crystal  space group  system  functional  remark  result  measured
Y₃GeC  Pm3̄m, no. 221  lattice fixed to that of Y₃SnC  HSE06 hybrid DFT  -  calculated E_g 0.00 eV  -
MgCd₂SnS₄  Imm2, no. 44  -  rev-vdW-DF2  -  formation energy per atom -0.52 eV/atom  -
Hf5MoIr4  P4/mmm  -  HSE06 hybrid DFT  -  density of electronic states g(E) within roughly 0.2 eV on either side of the Fermi level 0.455 states/eV per atom  -
bismuthinite (Bi2S3)  Pnma  -1% uniaxial strain along [001]  r2SCAN+D3(BJ)  -  mean atomic volume 24.9 Å3/atom  unstrained Bi2S3 (Pnma): volume = 24.91 Å³/atom (diffraction)
Ni₃Au₂CuSn₂  Pm, no. 6  -  HSEsol  -  calculated E_g 0.00 eV  -
RbCuMnTe₂  I4̄m2, no. 119  under uniaxial strain of -1.2% in the [001] direction  HSE06 hybrid DFT  -  mean atomic volume 29.8 Å3/atom  -
Y₃Co₇Ru₂  R3̄m, no. 166  -  GGA-PBEsol  -  density of electronic states g(E) within roughly 0.4 eV on either side of the Fermi level 1.413 states/eV per atom; spin polarisation near the Fermi level -27.57 %; largest atomic spin magnetic moment 1.194 μ_B  -
Ga₄AlBP₆  P3m1, no. 156  -  r2SCAN0  -  mean atomic volume 18.6 Å3/atom  -
MnCo₂InN  P4/mmm, no. 123  under uniaxial strain of +0.8% in the [001] direction  HSE06 hybrid DFT  -  net magnetic moment μ 1.17 μB/atom  -
Ti₂SiPTe₂  P4̄m2, no. 115  -  HSE06+D3(BJ)  -  mean atomic volume 18.3 Å3/atom  -
W2Ta3Ni  P4/mmm  +6.75% shear strain between [001] and [100]  HSE06 hybrid DFT  -  calculated E_g 0.00 eV  -
Ca₂NiN₂  C2/m, no. 12  under uniaxial strain of +1% in the [010] direction  r2SCAN+rVV10  -  mean atomic volume 14.9 Å3/atom  unstrained Ca2NiN2 (I4/mmm): volume = 15.56 Å³/atom (297 K, diffraction)
Pd₂NCl  P6̄m2, no. 187  -  rev-vdW-DF2  -  formation energy per atom 0.67 eV/atom  -
MnTiF₆  R3̄, no. 148  -  MACE-MPA-0 (machine-learned potential)  -  bulk modulus B 32 GPa  -
Cr₄Al₃  I4/mmm, no. 139  -  MACE-MPA-0 (machine-learned potential)  -  mean atomic volume 13.0 Å3/atom  -
In₂AlN₃  P3m1, no. 156  -  DFT-LDA  -  electron band mass 0.08 mₑ  -
EuCa2Sn4  Immm  -  BLYP+U  -  calculated E_g 0.00 eV  -
Co₆NiTa₂V₂  P3m1, no. 156  -  HSE06 hybrid DFT  -  density of electronic states g(E) within roughly 0.4 eV on either side of the Fermi level 0.411 states/eV per atom  -
La₂GaAl₂Sn  P6̄m2, no. 187  P6̄m2 atomic arrangement with 62% mixed pairs  GGA-PBEsol  -  formation energy per atom -0.63 eV/atom  -
BaSrHf₂O₆  I4̄2m, no. 121  -  SevenNet-l3i5 (machine-learned potential)  -  wavenumber of the lowest-lying optical phonon at the Brillouin zone centre (negative if imaginary) -40.58 cm-1  -
InSb  Cmcm, no. 63  -1% (100) biaxial strain  MS-PBEl  -  mean in-plane stress σ_∥ (positive = tensile) -0.855 GPa  -
In₄Ga₃AlSb₈  P4̄m2, no. 115  -  r2SCAN meta-GGA  doubtful  imaginary part of the refractive index at 589 nm 1.420; refractive index at a wavelength of 193 nm 0.714  -
Pb₃CdTe₄  P4̄3m, no. 215  -  HSE06 hybrid DFT  -  calculated E_g 0.68 eV  -
Al₄SnSiTe₂  I4̄, no. 82  +2% (001) biaxial strain  HSE06 hybrid DFT  -  mean atomic volume 28.8 Å3/atom  -